Compound; Symmetry; Case; measured; Method; Remark; Result
Ag2O3Si; P2_1/c; -; -; DFT-PBEsol; without LO-TO splitting; highest zone-center phonon 963 cm⁻¹
PSiW2; P4mm; -; -; rVV10; -; "density of states within about 0.2 eV of the Fermi level 0.300 states/eV per atom; mean Fermi velocity 6.068 10⁵ m/s"
Sc6Ni2PdZn3; Cmmm; -; -; DFT-PBEsol; -; formation energy -0.50 eV per atom
CCaNPt; P4/nmm; lattice fixed to that of CaNiCN; -; DFT-PBEsol; -; density of states within about 0.2 eV of the Fermi level 0.172 states/eV per atom
SrCaAl2 intermetallic; Amm2; -; -; WC; -; "density of states within about 0.2 eV of the Fermi level 0.553 states/eV per atom; mean Fermi velocity 4.939 10⁵ m/s"
magnesium zinc oxide (MgZnO2); R3m; pressure: 6 GPa; MgZnO2 (alloy, P63mc): band gap 4.5 eV (film); hybrid DFT (HSE06); -; calculated smallest direct gap 3.394 eV
HfNi3Zn4 intermetallic; I4/mmm; lattice fixed to that of HfTi3Zn4; -; DFT-PBEsol; without LO-TO splitting; highest zone-center phonon 217 cm⁻¹
I6PdSe2; P-1; pressure: 4 GPa; -; PET-MAD-S 1.6+D3(BJ) (machine-learned potential); -; volume 30.7 Å³ per atom